First-principles data

PBEsol gives a sheet of ReSSe a density of states at the Fermi level of 0.520 states/eV per atom and an average two-dimensional elastic modulus E_2D of 125.7 N/m.
PBEsol predicts that potassium hexachlorostannate [P21/c, monoclinic] ((010) plane strained biaxially by +1.6%) has a mean atomic volume of 28.4 Å³/atom. In experiments on unstrained K2SnCl6 (P4/mnc), the volume is 27.61 Å³/atom (diffraction).
GW (G0W0@PBE) gives rutile hafnium oxide a calculated band-gap energy of 5.41 eV. Experiment gives HfO2 (phase not stated) a band gap of 5.8 eV (approximate value).
PBE+D3(BJ) predicts that NbS2Cl2 [C2/m, monoclinic] (-3.6% uniaxial strain parallel to [001]) has a lattice parameter along the a axis of 6.200 Å, a unit cell dimension b of 11.12 Å, a unit-cell edge length c of 6.361 Å, a crystal density of 3.659 g/cm³, a mean nearest-neighbour distance of 2.322 Å and a minimum first-shell distance around Nb of 2.484 Å. As measured, NbS2Cl2 (C2/m) has a = 6.278, b = 11.091, c = 6.693 Å (crystal structure determination, on the paper's own axes). As measured, unstrained NbS2Cl2 (monoclinic, C2/m) has a density of 3.45 g/cm³ (X-ray density).
LDA predicts that Zn3S2Te [P3m1] has a c33 of 135.9 GPa, a c44 of 26.63 GPa, a ν_VRH of 0.305, an aggregate compressional wave velocity V_P of 4.745 km s⁻¹, a transverse elastic wave velocity in the polycrystal of 2.514 km s⁻¹ and a θ_D from elastic constants of 301.7 K.
PBE predicts that Ga3As2Sb [Cm, monoclinic] (+1.6% uniaxial deformation along [001], cell otherwise fixed) has a total energy per atom referenced to zero strain of 2.088 meV atom⁻¹ and a longitudinal stress in uniaxial tension (+) or compression (−) of 1.660 GPa.
PBEsol gives TaSbO5 [Amm2, orthorhombic] an average electron effective mass of 0.47 m₀.
r²SCAN predicts that chromia [R-3c, rhombohedral] ((11-20) plane strained biaxially by +1%) (remark: doubtful) has a harmonic mean of the directional hole effective masses of 3.058 m₀.
PBE+D3 predicts that Ga8Te3Se3S2 [Pm, monoclinic] has a harmonic mean of the directional hole effective masses of 0.295 m₀.
r²SCAN+D4 predicts that gallium(II) sulfide [R-3m, rhombohedral] has a Voigt–Reuss–Hill shear modulus of 22.23 GPa, a VRH Young's modulus of 55.50 GPa, a c11 of 109.2 GPa, a c12 of 42.41 GPa and a c13 of 9.19 GPa.
PBE predicts that WSi [P-6m2, hexagonal] has a crystal density of 11.68 g/cm³, a mean nearest-neighbour distance of 2.527 Å, a lattice parameter along the a axis of 3.147 Å, a unit-cell edge length c of 3.514 Å and a ⟨d_NN⟩ (Si site, 6-fold coordination) of 2.527 Å.
PBEsol predicts that CdZnSnO4 [Pmma] (-1.5% uniaxial strain along [001]) has a lattice parameter along the a axis of 6.205 Å, a unit cell dimension b of 3.284 Å, a unit-cell edge length c of 8.816 Å, a crystal density of 6.664 g/cm³, a mean nearest-neighbour distance of 2.030 Å and a minimum first-shell distance around Sn of 1.979 Å.
PBE gives Sc2LuAlO6 [R3, rhombohedral] a crystal density of 5.628 g/cm³, a mean nearest-neighbour distance of 2.006 Å, a lattice parameter along the a axis of 5.331 Å, a unit-cell edge length c of 13.95 Å and a ⟨d_NN⟩ (Sc site, 6-fold coordination) of 2.144 Å.
PBEsol gives WMo5 [P4/mmm] (-2.4% uniaxial strain along [001]) a density of states within about 0.2 eV of the Fermi energy of 0.575 states/eV per atom, a total energy per atom referenced to zero strain of 12.20 meV atom⁻¹ and a longitudinal stress in uniaxial tension (+) or compression (−) of -10.79 GPa.
PBE0+D3(BJ)-ATM predicts that AlGaV2Se8 [C2, monoclinic] ((001) plane strained biaxially by -1.5%) has a calculated minimum direct energy gap of 1.560 eV.
LDA gives CoPt2Fe [Pmmm] (remark: doubtful: the average over energy may be far from the value at the Fermi level itself, and can even change the other way) a density of states within about 0.2 eV of the Fermi energy of 1.095 states/eV per atom.
HSE06@PBE predicts that Cd2SeSO8 [Amm2, orthorhombic] (+1.6% biaxial strain in (001), no Poisson relaxation) has a calculated minimum direct energy gap of 3.943 eV.
PBE+D3(BJ) gives CdI2-type magnesium bromide [P-3m1, trigonal] (+1% biaxial strain in (0001), no Poisson relaxation) a calculated band-gap energy of 4.26 eV. As measured, unstrained MgBr2 (P-3m1) has a band gap of 8.2 eV.
mBJ gives Cd3Hg3S5Se [Cm, monoclinic] a harmonic mean of the directional hole effective masses of 0.394 m₀.
RPBE+SOC predicts that Nb3Mo3PtAl [R3, rhombohedral] (+2% uniaxial strain parallel to [0001]) has a calculated band-gap energy of 0.00 eV.
PBEsol+D3 gives CdZnTe2 [R3m] a bulk modulus of 52 GPa.
optB88-vdW predicts that VAsBr [P3m1, trigonal] (-2% uniaxial strain parallel to [1-100]) has a net magnetization of 0.23 μ_B/atom.
PET-OMAD-S (machine-learned potential) predicts that Ti3Nb [I4/mmm, tetragonal] has a ΔE_f of 0.07 eV atom⁻¹.
LDA predicts that GeBi2P2I2 [R-3m, rhombohedral] (in the unit cell of GeBi2As2I2) (remark: doubtful: the result may have an error that comes from the set-up or the analysis) has a calculated band-gap energy of 0.00 eV.
B3LYP gives lithium chloride [I4/mmm, tetragonal] a calculated minimum direct energy gap of 7.583 eV. In experiments on LiCl (NaCl structure, Fm-3m), the band gap is 9.3 eV.
r²SCAN gives ThNi2 [P6/mmm] a wavenumber of the lowest-lying optical phonon at the Brillouin zone centre (negative if imaginary) of 92.67 1/cm.
PBE gives NbCu [Pm-3m, cubic] a Fermi velocity averaged over the Fermi surface of 4.162 10⁵ m/s.
PBE predicts that Pt3CoNi8 [Pmmm, orthorhombic] (in the unit cell of Fe3CoNi8) has a net magnetization of 0.60 μ_B/atom.
PBEsol gives Ag2CuIn [P3m1, trigonal] (+1.5% biaxial strain in (0001), no Poisson relaxation) a mean nearest-neighbour distance of 2.745 Å, a minimum first-shell distance around Cu of 2.483 Å and a first-shell Cu bond distance (max.) of 3.020 Å.
PBE+D3(BJ) predicts that PtSTe [P-6m2, hexagonal] (in the unit cell of WSTe) has a density of states within about 0.2 eV of the Fermi energy of 0.633 states/eV per atom.
PBEsol gives Sn2GeSiO8 [C2] (+3% uniaxial strain along [100]) a first-shell O bond distance (max.) of 1.964 Å.
rev-vdW-DF2 gives Ga5InAs6 [P3m1, trigonal] a mean atomic volume of 24.3 Å³/atom.